Q: What does vdW-DF2 give for Ca2AgCuP2 (P-6m2)?
A: The volume is 21.4 Å³/atom.

Q: What does LDA give for hexagonal-diamond Ge (P63/mmc)?
A: The volume is 22.2 Å³/atom.
In experiments on Ge (Fd-3m), the volume is 22.64 Å³/atom (298 K, diffraction).